formula & symmetry & case & theory & remark & result & expt. \\
\hline
AlGa2N3 & P-6m2 & - & DFT (LDA) & doubtful: it includes the strain energy of another functional's geometry & formation energy -0.8 eV/atom & - \\
MoTe2 & - & sheet, +6% uniaxial strain along a shortest lattice vector, other dimensions held & DFT-PBE & - & energy relative to the unstrained cell 28.39 meV/atom; uniaxial stress, positive in tension 3.902 N/m & - \\
Cd4SSeTe2 & Pm & at 4 GPa & r²SCAN+D3(BJ) & - & computed band gap 0.7 eV & - \\
C54 niobium disilicide & - & - & CHGNet 0.3.0 (machine-learned potential) & - & volume 15 Å³/atom & NbSi2 (P6222): volume 14.60 Å³/atom (diffraction) \\